First-principles data

CuNiAgIn (space group Pmm2) was studied in DFT (PBEsol), where its density equals 9.863 g/cm³, its mean distance to the nearest neighbour equals 2.641 Å, its lattice constant a equals 4.408 Å, its lattice constant b equals 5.771 Å, its lattice constant c equals 4.565 Å and its mean distance from the Ni site to its 12 nearest neighbours equals 2.738 Å. Within DD-PBE0, H8TiP2F6 (space group P-3m1) is found to have a calculated band gap of 9.60 eV. Within DFT (r2SCAN), Ba2GaO4 (space group I4/mmm) is found to have a density of states within about 0.2 eV of the Fermi level of 1.263 states/eV per atom. Within TPSS, Hf2ZrV3N6 (space group P-62m) is found to have a density of states within about 0.4 eV of the Fermi level of 0.524 states/eV per atom. In experiments on LiGaSe2 (I-42d), the band gap is 3.4 eV (powder, optical band gap). Within hybrid DFT (HSE06), LiGaSe2 (space group I-42d) is found to have a calculated smallest direct gap of 3.155 eV. Sc5MnPd4 (space group P4/mmm) (spins alternating (110) planes) was studied in DFT (PBEsol), where its density of states within about 0.4 eV of the Fermi level equals 0.877 states/eV per atom. Within DFT (PBEsol), ordered SrCd0.5Zn0.5OS (space group P3m1) is found to have a calculated smallest direct gap of 2.038 eV. Zr3S3Se2Te (space group Cm) (-1.5% biaxial strain in the (001) plane) was studied in rev-vdW-DF2, where its volume equals 24.4 Å³ per atom. Within DFT (PBEsol), W5Al2C3 (space group R-3m) (at 5 GPa) is found to have a density of states within about 0.2 eV of the Fermi level of 0.606 states/eV per atom. Within DFT (PBEsol), ordered Mg0.4Hg0.6Se0.8Te0.2 (space group Imm2) is found to have a formation energy of -0.55 eV per atom. Within LDA+SOC, PdGa6 (space group P4/mmm) is found to have a volume of 17.1 Å³ per atom. Within mBEEF, BaSn (space group P4/mmm) is found to have a formation energy of -0.61 eV per atom. KBaBi (space group F-43m) was studied in RPA@r2SCAN, where its formation energy equals -0.83 eV per atom. Cu8In3Sn (space group R3m) was studied in optB88-vdW, where its density of states within about 0.4 eV of the Fermi level equals 0.257 states/eV per atom. Pb4BiSbBr2 (space group P2/m) was studied in vdW-DF2, where its volume equals 38.4 Å³ per atom. Within hybrid DFT (HSE06), NaAlS2 (space group R3m) (on the lattice of AgAlS2) is found to have an onset of strong absorption (10 per μm) of 4.852 eV, a reflectance at 589 nm of 14.69 %, a refractive index at 589 nm of 2.243, an extinction coefficient at 589 nm of 0.000, a refractive index at 193 nm of 3.324 and an extinction coefficient at 193 nm of 1.299. ε-tantalum(III) nitride (space group P-62m) (+3% uniaxial strain along [1-100], other dimensions held) was studied in DFT (PBEsol), where its energy relative to the unstrained cell equals 16.45 meV/atom and its uniaxial stress, positive in tension equals 15.48 GPa. La2Ni2Au3 (space group C2/m) was studied in MACE-MPA-0 (machine-learned potential), where its lowest optical phonon at the zone centre (negative if imaginary) equals 59.15 cm⁻¹. Within OFR2, Mn2Cu9Sb (space group P4/mmm) is found to have a density of states within about 0.4 eV of the Fermi level of 0.447 states/eV per atom, a spin polarisation near the Fermi level of -38.39 % and a largest spin moment on one atom of 3.828 μB. Within DFT (PBEsol), post-perovskite CaPtO3 (+2.25% shear strain between [100] and [010]) is found to have an energy relative to the unstrained cell of 1.544 meV/atom and a shear stress of 1.935 GPa. La3Y2LuO9 (space group P3m1) (-0.75% biaxial strain in the (10-10) plane) was studied in SG4 (remark: doubtful), where its electron effective mass equals 2.01 electron masses. anti-ThCr2Si2-type Gd2BiO2 (-1% biaxial strain in the (001) plane) was studied in CHGNet 0.3.0 (machine-learned potential), where its volume equals 20.7 Å³ per atom. CrPt4 (space group P-1) was studied in DFT (PBEsol), where its density of states within about 0.4 eV of the Fermi level equals 1.205 states/eV per atom and its largest spin moment on one atom equals 2.226 μB. Ag3SO4F (space group P-43m) was studied in B3LYP, where its calculated band gap equals 2.89 eV.